DFT results

According to PET-OMat-S (machine-learned potential), FeCd13 (C2/m) (-3% [010] uniaxial strain) has a volume of 21.7 Å³/atom. At the GGA-PBEsol level, Ti2AlO4 (Fd-3m) (at 6 GPa) shows a volume of 9.8 Å³/atom. At the PET-OMAD-S (machine-learned potential) level, GeO2 (Fm-3m) (at 6 GPa) shows an enthalpy relative to the P6222 structure of 234.1 meV/atom. According to GGA-PBE, TaWAl (P-6m2) has a density of states at the Fermi level of 0.624 states/eV per atom and a mean Fermi velocity of 4.720 10⁵ m/s. At the LDA level, yttrium orthoaluminate (Imma) (+1% equibiaxial strain in (001)) shows a hole mass (harmonic mean over directions) of 1.033 m_e. At the WC level, D022 VNi3 (I4/mmm) (+1% uniaxial strain along [001]) shows a density of states within about 0.2 eV of the Fermi level of 0.673 states/eV per atom and a mean Fermi velocity of 2.728 10⁵ m/s. According to LDA, GeSi3 (P3m1) (+2% biaxial strain in the (10-10) plane) has an energy relative to the unstrained cell of 10.13 meV/atom and a mean in-plane stress, positive in tension of 3.877 GPa. According to GGA-PBEsol, Ga3AlAs4 (Pm) (-2% biaxial strain in the (001) plane) has a calculated band gap of 0.73 eV. When Ga0.75Al0.25As (alloy, F-43m) is measured, the band gap is 1.81 eV (film, 300 K, direct, reflectivity). At the LDA level, TeSe (P3_221) (+1.6% (0001) biaxial strain, out-of-plane dimension fixed) shows a lowest optical phonon at the zone centre (negative if imaginary) of 43.19 cm⁻¹. According to LDA, TiNbCo6 (P4/mmm) has a volume of 10.9 Å³/atom. At the GGA-PBE level, ordered ZnGa1.5Al0.5O4 (R-3m) (+0.75% equibiaxial strain in (0001)) shows a mean electron mass of 0.26 m_e. According to revPBE, ordered Sn0.2Si0.8C (R3m) has a mean electron mass of 0.39 m_e. At the LDA level, ordered VW0.5Mo0.5S4 (P-6m2) (-1.5% equibiaxial strain in (0001)) (remark: doubtful) shows a volume of 15.9 Å³/atom. According to GGA-PBE, ordered W0.25Mo0.75Te2 (Pmm2) has a calculated band gap of 0.91 eV. At the HSE06@PBE level, magnesium niobate (P-42_1m) (+0.75% [110] uniaxial strain) shows a calculated band gap of 4.42 eV. In the lab, unstrained MgNb2O6 (Pbcn) shows an optical gap of 4.2 eV (single crystal, 15 K, optical absorption edge). At the PET-MAD-S 1.6 (machine-learned potential) level, ordered RuSn0.75Si0.25 (R3) shows a shear modulus (Hill average) of 65.18 GPa, a Young's modulus (Hill average) of 170.4 GPa, an elastic constant C11 of 242.1 GPa, an elastic constant C12 of 109.9 GPa, an elastic constant C13 of 89.50 GPa and an elastic constant C33 of 262.8 GPa. According to BLYP, Ga2NP (R3m) has a density of states within about 0.2 eV of the Fermi level of 0.080 states/eV per atom. According to WC, Li3Zr2Ir3B (R3m) has a density of states within about 0.2 eV of the Fermi level of 0.581 states/eV per atom. At the GW (G0W0@PBEsol) level, titanium orthosilicate (Cmmm) (+2% equibiaxial strain in (001)) shows a calculated smallest direct gap of 2.865 eV. At the vdW-DF-cx level, ordered Mg0.5Zn0.5Se (P3m1) shows a hole mass (harmonic mean over directions) of 0.366 m_e, a shear modulus (Hill average) of 16.94 GPa, a Young's modulus (Hill average) of 45.78 GPa, an elastic constant C11 of 76.80 GPa and an elastic constant C12 of 40.35 GPa. At the LDA level, ordered SnS0.25Se0.25Te0.5 (C2/m) shows a volume of 27.0 Å³/atom. At the GGA-PBE level, PbFe2SnO6 (P4/mmm) shows a net moment of 0.67 μB/atom. According to r²SCAN, CdMnSSe (Cm) (remark: doubtful: it includes the strain energy of another functional's geometry) has an energy of formation of -0.88 eV/atom. At the PET-MAD-S 1.6 (machine-learned potential) level, Ag6ZnSn (Pmm2) shows an energy of formation of 0.01 eV/atom. At the GGA-PBE level, Sn2SeTe (R-3m) (+4.5% uniaxial strain along [1-100], other dimensions held) shows a mean distance to the nearest neighbour of 3.113 Å, a shortest distance from Sn to its first shell of neighbours of 3.051 Å and a longest distance from Sn to its first shell of neighbours of 3.263 Å. At the GGA-PBE level, CdZn5O6 (Cm) (+0.8% equibiaxial strain in (100)) shows a longest distance from Cd to its first shell of neighbours of 2.228 Å and a strain normal to the (100) plane of -0.869 %. According to r²SCAN, MoVS3Te (P3m1) has a density of states within about 0.2 eV of the Fermi level of 0.266 states/eV per atom, a spin polarisation near the Fermi level of -61.54 % and a largest spin moment on one atom of 0.840 μB. At the GGA-PBEsol level, a sheet of TiTe2 shows an energy of formation of -0.67 eV/atom. At the GGA-PBEsol level, CrMoN2 (R-3m) (remark: not the ground state) shows a density of states within about 0.2 eV of the Fermi level of 0.654 states/eV per atom, a mean Fermi velocity of 3.575 10⁵ m/s, a spin polarisation near the Fermi level of 38.11 % and a largest spin moment on one atom of 2.517 μB. At the Stillinger-Weber (force field) level, Zn7S4Se3 (R3m) (R3m chemical order, 29% hetero-pairs) (remark: without LO-TO splitting) shows a top optical phonon of 462 cm-1. According to SevenNet-0 (machine-learned potential), ordered Sc0.75In0.25N (R-3m) has a volume of 11.8 Å³/atom. At the PBE+D3 level, ordered In0.5Ga0.25Al0.25As (Cm) (with the lattice vectors of In2GaAlSb4) shows a calculated band gap of 0.00 eV.